Crystal	Space group	Case	experiment	Theory	Remark	Result
red bronze KMo3O9	-	-	-	revPBE+D3	-	formation energy per atom -1.88 eV/atom
chalcopyrite AlCuS2	-	with r2SCAN cell and atomic positions	band gap 3.5 eV (chalcopyrite, direct)	CAM-B3LYP	-	calculated smallest valence-to-conduction band separation at the same k-point 6.11 eV
BaZnP2O7	P-1	-	-	PBE0	-	high-frequency relative permittivity 2.71
AsDy	Fm-3m	-	a = 5.794 Å (NaCl type)	HSE06+D3	-	cell parameter a 5.702 Å
NaCl-type InTe	-	-	volume 29.22 Å³/atom (diffraction)	HSE06	-	cell volume per atom 30.1 A^3/atom
CsOH	Cmc21	-	-	r2SCANh	-	cell volume per atom 18.5 A^3/atom
body-centered cubic W	-	-	C44 160 GPa (bcc)	BLYP	-	stiffness matrix element C33 469 GPa; stiffness matrix element C44 119 GPa; stiffness matrix element C66 119 GPa
Ga4SnS7	Pc	on the r2SCAN structure	band gap 3.1 eV (monoclinic)	DD-r2SCANH with spin-orbit coupling	-	calculated smallest valence-to-conduction band separation at the same k-point 3.99 eV
CdMg3	P6_3/mmc	-	a = 6.273, c = 5.08 Å (hexagonal)	r2SCAN	-	cell parameter a 6.295 Å; unit cell dimension c 4.978 Å
1T-PtS2	P-3m1	-	-	B3LYP	it relaxed far from the starting structure; the highest of several in any direction	wavenumber of the LO mode at the zone centre 332 cm⁻¹
Ca2Ge	Pnma	-	-	B3LYP	-	formation energy per atom -0.74 eV/atom
Na2O3S	P-3	-	volume 13.10 Å³/atom (diffraction)	PBE0	-	cell volume per atom 13.3 A^3/atom
AgI3O9Pd	P-1	-	volume 15.61 Å³/atom (173 K, diffraction)	HSE06	it relaxed far from the starting structure	cell volume per atom 16.8 A^3/atom
FeLiO4P	Pnma	-	ordered moment 3.8 μB (olivine, for Fe, neutron diffraction)	revPBE	-	local spin moment on Fe 3.34 μB
Ba2CuO6Te	C2/m	-	-	r2SCAN	-	cell parameter a 10.279 Å; lattice constant b 5.720 Å; unit cell dimension c 10.159 Å; lattice parameter β 107.93 deg
rhombohedral Sb	R-3m	-	bulk modulus 38.3 GPa (298 K, isothermal)	LDA	-	bulk modulus B_0 48 GPa
cubic perovskite BaO3Sn	-	-	-	r2SCAN, corrected for spin-orbit coupling	-	formation energy per atom -2.46 eV/atom
c-Zr3N4	I-43d	-	-	PBE+D3	-	formation energy per atom -1.65 eV/atom
Mn5Si3-type Zr5Si3	P63/mcm	-	a = 7.87, c = 5.547 Å (impurity-stabilised (C, N, B or O))	PBEsol	-	cell parameter a 7.933 Å; unit cell dimension c 5.510 Å
B2Bi4O9	P2_1/c	-	volume 13.55 Å³/atom (diffraction)	B3LYP	-	cell volume per atom 14.4 A^3/atom
BaCuFTe	P4/nmm	-	-	revTPSS	-	formation energy per atom -1.92 eV/atom
Sn2P2Se6	P21/c	-	volume 25.23 Å³/atom (diffraction)	r2SCANh	-	cell volume per atom 27.1 A^3/atom
monazite O4PSm	-	-	volume 11.85 Å³/atom (diffraction)	r2SCAN+D4	-	cell volume per atom 11.8 A^3/atom
ClO8Pb2Se2V	P2_1	with r2SCAN cell and atomic positions	-	B3LYP	-	calculated smallest valence-to-conduction band separation at the same k-point 2.95 eV